We ran r²SCAN+rVV10 on the trigonal Cs-Ag compound Cs2Ag(10-12) surface [P-3m1, #164] and found that its E_vac − EF is 1.89 eV. When the rhombohedral Sr-Y-Rh compound SrY2Rh9(10-11) surface [R-3m, #166] is calculated with DFT (r2SCAN), the E_vac − EF is 2.99 eV. When rhombohedral barium zirconium phosphide (BaZrP2) [R-3m, #166] is calculated with DFT-PBEsol, the shear modulus G is 45 GPa and the Young's modulus (Y) is 112 GPa. When the hexagonal Ca26ZrC27Se9(10-10) surface [P-6m2, #187] is calculated with DFT (r2SCAN) (remark: may be polar), the γ_surf is 0.82 J/m^2. When orthorhombic InGeI3 [Pnma, #62] is calculated with hybrid DFT (HSE06), the calculated direct gap Eg^dir is 2.57 eV and the calculated band gap including spin-orbit coupling is 2.21 eV. When hexagonal Hf2BN [P63/mmc, #194] is calculated with DFT (r2SCAN), the total magnetic moment per atom is 0.00 μB/atom. When orthorhombic UBC [P212121, #19] is calculated with DFT (r2SCAN), the maximum local moment m_max is 1.70 Bohr magnetons, the saturation magnetic polarisation Js is 0.00 T and the magnitude of the spin polarization at the Fermi level is 0.00 %. When a neutral O vacancy in cubic magnesium aluminum vanadium oxide (MgAlV4O8) [F-43m, #216] (O-rich conditions) is calculated with DFT (r2SCAN), the formation energy is 5.77 eV. We ran DFT (r2SCAN) on monoclinic barium ruthenium oxide (Ba3Ru8O24) [P2/m, #10] and found that its maximum local moment m_max is 1.24 Bohr magnetons and its saturation magnetic polarisation Js is 0.00 T. We ran r²SCAN+rVV10 on Mg4Al6Te13 [I-43m] and found that its average volume per atom is 36.7 A^3/atom. We ran DFT (r2SCAN) on orthorhombic samarium magnesium germanide (Sm2MgGe2) [Cmmm, #65] (elements: metals) and found that its lowest antisite pair formation energy is 2.20 eV. When orthorhombic mercury zinc sulfide (Hg2ZnS3) [Cmc21, #36] is calculated with DFT (r2SCAN), the calculated energy gap is 0.64 eV. We ran DFT (r2SCAN) on hexagonal Ac-Pt-Pb compound AcPtPb [P-62m, #189] and found that its total magnetic moment per atom is 0.00 μB/atom. We ran HSE06+D3 on orthorhombic cadmium titanium oxide (CdTiO3) [Pnma, #62] and found that its average volume per atom is 10.7 A^3/atom. When CdTiO3 (Pna21) is measured, the volume is 11.03 Å³/atom (diffraction). We ran DFT (r2SCAN) on monoclinic cesium palladium arsenide (CsPd2As2) [C2/m, #12] (metal: Cs) and found that its reduction potential vs. Cs is 0.60 V, its Q_red (first step, Cs uptake) is 32 mAh/g, its Vox vs. Cs is 1.40 V and its first-step Cs extraction capacity is 54 mAh/g. When orthorhombic magnesium molybdenum oxide (Mg3Mo2O9) [Pnma, #62] is calculated with HSEsol, the formation energy is -2.40 eV/atom.